(11-20)-oriented BeZn2S2Se surface [P3m1], 3.7 Å film by WC -> ionization potential 6.26 eV
(0001)-oriented intermetallic LiZn3 surface [P63/mmc], 4.4 Å film by DFT-r2SCAN -> work function 3.85 eV
ordered Zr0.5Ti0.5O2 [P21/m] by DFT-r2SCAN -> shortest distance between two atoms 1.790 Å
ordered PdSbTe0.75Se0.25 [R3] by DFT-PBE -> density of states within about 0.4 eV of the Fermi level 0.434 states/eV per atom
tetragonal tungsten disilicide by DFT-PBEsol -> volume 13.4 Å³ per atom [measured: volume = 13.48 Å³/atom (diffraction)]
NbWMo2S8 [Pmm2], I substituting for S (site 4 of 4), 1 in 16 by SevenNet-0 (machine-learned potential) (remark: doubtful: it includes the strain energy of another functional's geometry) -> substitution energy 0.75 eV
PbSnSSe [Pmm2], Sb-for-Se substitution, 1 in 8 by DFT-PBEsol (remark: doubtful: it includes the strain energy of another functional's geometry) -> substitution energy 1.43 eV
ordered Hf0.5Ti0.5Si [Pmn21], Al-for-Si substitution (next to 3 Hf, 2 Si and 4 Ti), 1 in 16 by DFT-r2SCAN -> density of states within about 0.4 eV of the Fermi level 0.334 states/eV per atom
Ti4HfCN4 [R3m], Se-for-N substitution (site 2 of 4), 8.33% Se by DFT-PBE -> density of states within about 0.4 eV of the Fermi level 0.403 states/eV per atom
scandium tantalate (ScTaO4) [Cmmm], W-for-Ta substitution, under -3% of biaxial strain in the (100) plane ({110} on the underlying tetragonal axes), 1 in 4 by DFT-PBEsol (remark: doubtful: the moment doesn't fit the electron count, so bands are partly filled on this k-mesh) -> net spin moment of the cell 0.664 μB, largest spin moment on one atom 0.417 μB
zinc cadmium sulfide (Zn2CdS3) [Cmc21], (100) slab, 17.8 Å film by DFT-PBEsol (remark: doubtful: it includes the strain energy of another functional's geometry) -> surface energy 0.54 J/m²
(100)-oriented TlGaSeTe surface [P4/mbm], 4.2 Å film by PW91 -> ionization potential 5.32 eV
(0001)-oriented intermetallic Li3Ag surface [P63/mmc], 7.0 Å film by WC -> surface energy 0.80 J/m²
intermetallic LaBi2 [Cmce], Zr-for-La substitution, 1 in 8 by MACE-MPA-0 (machine-learned potential) -> substitution energy 1.99 eV
Na4SbVAs4 [I222] by PET-MAD-S 1.6 (machine-learned potential) -> volume 26.8 Å³ per atom
(11-20)-oriented intermetallic PdNi2 surface [P-3m1], 3.9 Å film by MEAM (force field) -> surface energy 1.70 J/m²
(100)-oriented Al2GaPAs2 surface [Imm2], 5.9 Å film by PET-OMat-S (machine-learned potential) -> surface energy 0.74 J/m²
ordered Sn0.5Ge0.5Se0.5Te0.5 [R3m], Au-for-Sn substitution, 1 in 7 by DFT-PBEsol -> lattice constant a 4.126 Å, lattice constant c 21.20 Å, mean distance from the doped site to its 3 nearest neighbours 2.564 Å, change in volume per atom -0.650 %
titanium chromium aluminum carbide (TiCrAlC) [P-3m1], (10-10) slab, 10.3 Å film by DFT-PBE (remark: doubtful) -> work function 3.72 eV
2H-tungsten ditelluride [P63/mmc], Se-for-Te substitution, 1 in 16 by rev-vdW-DF2 -> lattice constant a 3.520 Å, lattice constant c 14.09 Å, mean distance from the doped site to its 3 nearest neighbours 2.563 Å, change in volume per atom -1.052 %
scandium nitride (ScN), (001) slab, about 11 Å thick, with Y for the outermost Sc by DFT-PBE -> mean distance to the nearest neighbour 2.252 Å, height between the outermost atoms 9.247 Å, distance from a replaced site to the nearest atom of the rest of the film 2.258 Å
(11-20)-oriented ordered GaP0.5As0.25Sb0.25 surface [R3m], 10.0 Å film by DFT-PBEsol -> ionization potential 4.88 eV
Sb4As3Br3 [C2/m], 2D form, 2 layers by r2SCAN+D3(BJ) -> ionization potential 5.00 eV
cupric oxide (CuO) [P42/mmc], (101) slab, 5.0 Å film by LDA+U (remark: doubtful: it includes the strain energy of another functional's geometry) -> surface energy 1.14 J/m²
MnP-type nickel germanide by DFT-PBE -> volume 13.7 Å³ per atom [measured: volume = 13.40 Å³/atom (diffraction)]
intermetallic NiCu2Al4 [R3m] by MACE-MPA-0 (machine-learned potential) -> formation energy -0.05 eV per atom
NbMoS3Se [P3m1], Cl-for-Se substitution, 1 in 4 by PBE+D3(BJ) -> lattice constant a 3.239 Å, lattice constant c 12.18 Å, mean distance from the doped site to its 3 nearest neighbours 2.525 Å, change in volume per atom -0.475 %
ordered Al0.5In0.5Sb0.625As0.375 [P3m1], Hg-for-In substitution (site 1 of 4), 25% Hg by DFT-PBE -> lattice constant a 4.368 Å, lattice constant c 29.52 Å, mean distance from the doped site to its 4 nearest neighbours 2.715 Å, change in volume per atom -0.647 %
magnesium copper arsenide (MgCuAs) [P4/nmm], Ni-for-Cu substitution, 1 in 8 by vdW-DF-cx (remark: doubtful) -> density of states within about 0.4 eV of the Fermi level 0.165 states/eV per atom
Mg3Zn2O5 [R-3m], F substituting for O (site 3 of 3), 1 in 20 by DFT-PBEsol -> calculated widest gap near the Fermi level 2.419 eV, calculated gap between filled and empty levels 0.000 eV
cubic BaF2 [Fm-3m], Pb substituting for Ba, 1 in 8 by GLLB-SC -> calculated widest gap near the Fermi level 9.623 eV, calculated gap between filled and empty levels 9.623 eV [measured: undoped BaF2 (Fm-3m): band gap = 10.5 eV]
Ag2LiCl2Br [P3m1], (11-20) surface, 3.8 Å film by PBE+D3 -> electron affinity 3.60 eV